First-principles data

Compound	Space group	System	Theory	Remark	Result	observed
orthorhombic Zr2S3Se	Pmn2_1, orthorhombic	2D sheet, 2-layer slab	LDA	doubtful	E_vac − E_VBM 6.26 eV	ZrS1.5Se0.5 (alloy, P-3m1): ionisation energy 6.74 eV ((001) face, photoemission threshold)
tetragonal MoNi9Al2	P4/mmm, tetragonal	manganese-on-nickel substitution (site 4 of 4), doped with 11.1% manganese	AM05	-	average DOS within approximately ±0.4 eV of the Fermi level 0.807 states/eV per atom; spin polarisation in the vicinity of the Fermi level -18.30 %; net μ_spin per cell 2.341 μB; maximum atom-resolved spin moment 2.076 μB	-
tetragonal LiCuAg2Cl4	I-42m, tetragonal	-	r²SCAN	-	average electron effective mass 0.37 m_0	-
tetragonal Mg2Rh	I4/mcm, tetragonal	cadmium-on-magnesium substitution, site fraction 1/16	optB88-vdW	doubtful: it includes the strain energy of another functional's geometry	substitutional energy 0.38 eV	-
cubic Mn4Co8Pb3Sb	Pm-3m, cubic	-	r²SCAN	-	magnetic moment 1.37 μ_B/atom	-
KNaPH	P3m1	-	TM	-	theoretical Eg (direct) 1.327 eV	-
orthorhombic SrNiIn4(110) surface	Cmcm, orthorhombic	8.6 Å thin film	HSE06	-	vacuum work function 3.39 eV	-
orthorhombic LaO3(001) surface	Cmcm, orthorhombic	4.2 Å thin film	HSE06	-	theoretical bandgap 2.29 eV	-
tetragonal Nb2WMo	P4/mmm, tetragonal	neutral carbon interstitial, 32 atoms/cell	r²SCAN	-	average DOS within approximately ±0.4 eV of the Fermi level 0.593 states/eV per atom	-
rhombohedral Pd2Te3(11-20) surface	R-3m, rhombohedral	6.0 Å thin film	optB88-vdW	doubtful: it includes the strain energy of another functional's geometry	surface energy 0.72 J/m^2	-
MoFe4Pt	F-43m	Mn substituting for Mo, 1 in 4	r²SCAN	doubtful	a-axis lattice constant 6.763 Å; ⟨d⟩ from the doped site to its 16 NNs 2.837 Å; relative variation of the volume per atom 0.804 %	-
La2Cu4Zn3In	P-4m2	-	PBEsol	-	average DOS within approximately ±0.4 eV of the Fermi level 0.669 states/eV per atom	-
monoclinic Au4In	C2/m, monoclinic	-	r²SCAN+D3(BJ)-ATM	-	average DOS within approximately ±0.4 eV of the Fermi level 0.277 states/eV per atom	-
V10Si6C	P-31m	Nb substituting for V (site 3 of 3), 1 in 20	PET-OMAD-S (machine-learned potential)	-	substitutional energy -0.18 eV	-
monoclinic CrPd3Au2	P2/m, monoclinic	-	HSE06	-	average DOS within approximately ±0.4 eV of the Fermi level 0.307 states/eV per atom; maximum atom-resolved spin moment 3.573 μB	-
orthorhombic NiGe	Pnma	(110) surface, 5.8 Å film	optB86b-vdW	-	vacuum work function 4.65 eV	-
monoclinic Mn2Au4Pd3	C2/m, monoclinic	-	r²SCAN	not the ground state	E_form -0.33 eV atom⁻¹	-
triclinic GeSi7	P1, triclinic	neutral antisite germanium on the silicon sublattice (site 5 of 14), 32 atoms/cell	r²SCAN	-	theoretical max. energy gap near EF 0.736 eV; theoretical E_LUMO − E_HOMO 0.736 eV	-
Ti4Rh5Al	P4/mmm	(101) surface, 8.6 Å film	HSE06	doubtful: it includes the strain energy of another functional's geometry	surface energy 2.35 J/m^2	-
tetragonal Cs2AgAuBr6	I4/mmm, tetragonal	-	PBEsol	-	volume per atom 32.6 A^3/atom	-
orthorhombic MgNiIn(100) surface	Pnma, orthorhombic	17.0 Å thin film	r²SCAN+rVV10	-	vacuum work function 4.11 eV	-
tetragonal HfPd6In	P4/mmm, tetragonal	-	r²SCAN+SOC	-	theoretical bandgap 0.00 eV	-
tetragonal Pt5PbSi	P4/mmm, tetragonal	neutral lead interstitial, 28 atoms/cell	TM	-	average DOS within approximately ±0.4 eV of the Fermi level 0.351 states/eV per atom	-
triclinic MgGaAlSe3Te	P1, triclinic	-	SCAN+rVV10	doubtful: the cell isn't fully relaxed	hole effective mass mh* harmonically averaged over directions 0.949 m_0	-
Au2Cu13	P-1	Hg substituting for Au, 1 in 4	HSE06	-	average DOS within approximately ±0.4 eV of the Fermi level 0.234 states/eV per atom	-
Fe9Ge	C2/m	(010) surface, 4.0 Å film	r²SCAN	-	surface energy 2.28 J/m^2	-
tetragonal Ba4CuZn(101) surface	P4/mmm, tetragonal	11.5 Å thin film	r²SCAN	-	mean nearest-neighbour distance 3.269 Å; distance between the top and bottom atomic planes of the slab 12.12 Å; minimum distance between any two atoms 3.106 Å	-
WSSe	Pnma	sheet, 1 layer	HISS	-	theoretical bandgap 2.25 eV	WSSe (P3m1): optical gap 1.9 eV (film, 1 layer, 0 K, photoluminescence)
Ta4Nb2C5	C2/m	-	PBEsol	-	average DOS within approximately ±0.4 eV of the Fermi level 0.339 states/eV per atom	-
hexagonal Sc5Si3	P6_3/mcm, hexagonal	hafnium-on-scandium substitution (8-fold site), site fraction 1/30	PBEsol	-	substitutional energy 0.17 eV	-
tetragonal Hf3Si2	P4/mbm, tetragonal	-	OFR2	-	average DOS within approximately ±0.4 eV of the Fermi level 0.655 states/eV per atom	-
tetragonal CdZnS2(110) surface	I-42d, tetragonal	4.0 Å thin film	r²SCAN	-	E_vac − E_VBM 6.32 eV	-